DFT results

We ran HSE06+D3(BJ) on phosphorus substituting for selenium (site 3 of 4) in ordered SnS1.2Se0.8 (Cm, #8) (1 out of 8) (remark: doubtful) and found that its calculated widest gap in the density of states around EF is 0.692 eV, its total spin magnetic moment of the cell is 0.500 μ_B and its largest on-site spin moment is 0.148 μ_B. As measured, undoped SnS1.2Se0.8 (alloy, P-3m1) has a band gap of 1.71 eV (300 K, piezoreflectance).

When selenium substituting for nitrogen in Al6C3N2 (R-3m, #166) (1 out of 8) is calculated with DFT (PBEsol), the substitution energy is 3.02 eV.

When NaLaTl2I6 (R3, #146) is calculated with hybrid DFT (HSE06), the calculated widest gap in the density of states around EF is 4.145 eV and the calculated gap between the highest occupied and lowest unoccupied levels is 4.145 eV.

When SmSF (P4/nmm, #129) is calculated with rMS-RPBEl, the magnetic moment is 1.67 μ_B/atom.